PBE0@PBE run on LaLuAl2O6 (space group P-3m1), at 9 GPa finished: calculated minimum direct band gap = 6.603 eV
GGA-PBE run on SnGeSi2O8 (space group Cmm2), -1% uniaxial strain along [100] finished: calculated minimum direct band gap = 2.158 eV
HSE06@PBE run on monoclinic Ag3SnP7 (space group P2_1/m), +1% biaxial strain parallel to (001) finished: calculated minimum direct band gap = 1.324 eV
GGA-PBE run on monoclinic SnSi3O8 (space group P2/m), (001)-plane biaxial strain: +1.6%, cell clamped out of plane finished: calculated minimum direct band gap = 2.489 eV
r²SCAN run on HfPtS2Se2, ultrathin sheet finished: calculated minimum direct band gap = 1.075 eV
HSE run on orthorhombic BaPbSn2O6 (space group Amm2), -0.5% biaxial strain parallel to (001) finished: calculated minimum direct band gap = 3.465 eV
B3LYP run on CdI2-type HfSe2 finished: calculated minimum direct band gap = 2.631 eV; vs experiment: smallest direct gap 2.02 eV (1T, reflectivity)
LDA run on monoclinic MgZnO2 (space group Pc) finished: calculated minimum direct band gap = 1.918 eV; vs experiment: MgZnO2 (alloy, P63mc): band gap 4.5 eV (film)
PBE0@PBE run on orthorhombic Ba2InSbSe5 (space group Cmc2_1) finished: calculated minimum direct band gap = 2.619 eV
GGA-PBEsol run on rutile GeO2 (space group P4_2/mnm), applied [110]–[001] shear of +4.5% finished: calculated minimum direct band gap = 1.135 eV; vs experiment: unstrained GeO2 (rutile, P42/mnm): band gap 4.68 eV
HSE03 run on cadmium thiogallate (CdGa2S4) finished: calculated minimum direct band gap = 2.977 eV; vs experiment: smallest direct gap 3.25 eV (thiogallate, 300 K, forbidden transition, optical)
r2SCAN0 run on cubic SrTiO3 (space group Pm-3m) finished: calculated minimum direct band gap = 4.736 eV; vs experiment: smallest direct gap 3.75 eV (cubic perovskite, Γ-Γ)
PBE0@PBE run on cubic ZnSe (space group F-43m), cell parameters taken from ZnS finished: calculated minimum direct band gap = 3.876 eV; vs experiment: unstrained ZnSe (wurtzite, P63mc): band gap 2.79 eV (0 K)
HSE06+D3(BJ) run on rhombohedral Sb2SSeTe (space group R3m) (remark: doubtful: the step to a band edge, which was taken from another method's bands, may not hold here) finished: calculated minimum direct band gap = 0.312 eV
TPSS run on Y2ZnP2Br2 (space group R3m) finished: calculated minimum direct band gap = 0.300 eV
GGA-PBE run on rhombohedral perovskite BiAlO3, +1% biaxial strain parallel to (0001) finished: calculated minimum direct band gap = 2.977 eV
HSE03 run on ZrSe2 (space group I41/amd) finished: calculated minimum direct band gap = 0.573 eV; vs experiment: ZrSe2 (P-3m1): smallest direct gap 1.61 eV
HSE06@PBE run on monoclinic Cd2Zr2P3Cl3 (space group C2/m), ε_[001] = +3%, uniaxial finished: calculated minimum direct band gap = 1.553 eV
rev-vdW-DF2 run on monoclinic Mo4STe7 (space group Pm), applied [100]–[001] shear of +3.6% finished: calculated minimum direct band gap = 0.740 eV
HSE06@PBE run on orthorhombic TaNbSe5 (space group Pmm2) finished: calculated minimum direct band gap = 1.601 eV
LDA run on tetragonal NaMnBi (space group P4/nmm), +0.75% biaxial strain parallel to (110) finished: calculated minimum direct band gap = 0.397 eV
r²SCAN run on hexagonal LaYBr3Cl3 (space group P-6), +0.75% biaxial strain parallel to (0001) finished: calculated minimum direct band gap = 3.875 eV
HSE run on RuSe2 (space group Pa-3) finished: calculated minimum direct band gap = 1.273 eV
r²SCAN run on SnBiSbSe4, ultrathin sheet finished: calculated minimum direct band gap = 0.984 eV